ZnWO4 in P2/c by NEVPT2 -> d–d excitation energy to the ³T_2(F) state of nickel(II) 0.92 eV, Ni²⁺ ³A_2 → ³T_1(F) transition energy 1.61 eV, Ni²⁺ ³T_1(P) band position 3.25 eV
LiAgI2 in I41/amd by HSE -> calculated E$_{g}$ 2.42 eV
Cs2Li5Pt10 in Amm2 by r²SCAN -> magnetic moment per atom 0.00 Bohr magnetons per atom
(011) LiTlCl$_{4}$ surface in #14 by r2SCAN+rVV10 -> E$_{surf}$ 0.22 J m-2
Zr$_{2}$Te$_{2}$IBr in #31 by r2SCAN+rVV10 -> mass per unit volume 5.78 g cm⁻³, decomposition energy (negative if stable) 53 meV/atom, cohesive energy of the solid 4.47 eV atom⁻¹, Fermi-level density of states 0.41 per eV per atom
(10$\bar{1}$0) 2H-AuAlO$_{2}$ surface in #194, against: TiO2 by HSE06, with the vacuum from r2SCAN+rVV10 -> ionization energy (HSE06) 5.47 eV, HSE06 electron affinity 3.68 eV
TmAl$_{3}$S$_{6}$ in #97 by r²SCAN -> mass per unit volume 3.32 g cm⁻³, decomposition energy (negative if stable) 72 meV/atom
Cd displaced from its lattice site in GaSb at −2.5% strain by PBEsol Born-Oppenheimer dynamics -> displacement threshold energy 5.83 eV
Ge$_{2}$OS in #2 by vdW-DF3-opt2 -> E$_{form}$ -0.75 eV atom⁻¹
Re5Si3 in I4/mcm by r²SCAN -> atomic volume 13.5 Å³/atom
BiCdO$_{2}$Br in #11 by r2SCAN+rVV10 -> magnetic moment per atom 0.00 Bohr magnetons per atom
RhPt$_{5}$Sn$_{2}$ in #107 by r²SCAN -> atomic volume 16.1 Å³/atom
DyFe2Si2 in I4/mmm by r²SCAN -> mass per unit volume 7.07 g cm⁻³, decomposition energy (negative if stable) -69 meV/atom, Fermi-level density of states 0.27 per eV per atom
(001) AcPt$_{2}$Pb surface in #51 by r2SCAN+rVV10 -> E$_{surf}$ 0.63 J m-2
KCaF$_{3}$ in #62 by r2SCAN+rVV10 -> mass per unit volume 2.78 g cm⁻³, decomposition energy (negative if stable) 8 meV/atom, cohesive energy of the solid 4.91 eV atom⁻¹; vs lab value: KCaF3 (Pnma): density 2.67 g/cm³ (single crystal, laser host, lightly Yb-doped)
Os$_{3}$IrB$_{4}$ in #187 by r²SCAN -> mass per unit volume 16.09 g cm⁻³, cohesive energy of the solid 7.27 eV atom⁻¹, Fermi-level density of states 0.25 per eV per atom
HgGa$_{2}$SeS$_{3}$ in #3 by optB86b-vdW -> mass per unit volume 5.22 g cm⁻³, decomposition energy (negative if stable) 3 meV/atom
(111) Pt$_{2}$CuGa surface in #123 by r²SCAN -> E$_{surf}$ 1.52 J m-2
La2NCl3 in Ibam by r²SCAN -> mass per unit volume 4.46 g cm⁻³, decomposition energy (negative if stable) -76 meV/atom, cohesive energy of the solid 5.31 eV atom⁻¹
scheelite-type YVO$_{4}$ in #88 by PET-OMat, on slabs that it relaxed and DFT didn't -> Wulff-averaged surface energy from slabs optimized solely with a machine-learned force field 0.77 J m-2, surface area contribution of the main facet family to the equilibrium morphology (slabs optimised with an ML potential alone) 33 %, Wulff shape flatness (slabs relaxed with an MLIP only) 1.32, Wulff shape elongation (slabs relaxed with an MLIP only) 1, sphericity of the equilibrium crystal shape (MLIP-only slab relaxation) 0.94
WS$_{2}$:Nb ([Nb] = 10^19.9 cm⁻³, growth temperature 900 °C, anion share 0) by HSE06 with charged-cell correction -> acceptor level E$_{A}$ 0.177 eV
CuZn$_{2}$Te$_{3}$ in #36 by GGA-PBE -> magnetic moment per atom 0.00 Bohr magnetons per atom
(100) Co$_{2}$S surface in #225, spin-unpolarized by GGA-PBE -> electron work function 5.08 eV
(0001) Cs$_{2}$Ni$_{3}$Sn$_{5}$ surface in #166, spin-unpolarized by GGA-PBE -> E$_{surf}$ 0.05 J m-2
KNi2S2 in I4/mmm by GGA-PBE -> magnetic moment per atom 0.00 Bohr magnetons per atom
BaCu$_{2}$MnO$_{6}$ in #148 by r2SCAN+U -> mass per unit volume 5.07 g cm⁻³, decomposition energy (negative if stable) 22 meV/atom
BeTe in #186 by the study of doping limits (r2SCAN+rVV10, against HSE06's band edges) -> Fermi-level limit for hole doping, measured upward from the top of the valence band -1.07 eV, n-type doping limit below the CBM 0.89 eV
AgRhO2 in P63/mmc by HSE -> calculated E$_{g}$ 2.15 eV; vs lab value: AgRhO2 (R-3m): optical gap 1.7 eV (the onset of absorption, at an unstated temperature, by diffuse reflectance, on a powder in KBr)
Cu$_{3}$PS$_{4}$ in #215 by r2SCAN+rVV10 -> E$_{form}$ -0.34 eV atom⁻¹
Zr3Al5Sn2 in Cmmm by r²SCAN -> magnetic moment per atom 0.00 Bohr magnetons per atom
Lu$_{5}$Ir$_{2}$ in #15 by r²SCAN -> mass per unit volume 12.38 g cm⁻³, decomposition energy (negative if stable) -13 meV/atom, cohesive energy of the solid 5.88 eV atom⁻¹, Fermi-level density of states 0.74 per eV per atom
SrMgS$_{2}$ in #166 by r²SCAN -> G 37 GPa, Young's modulus 92 GPa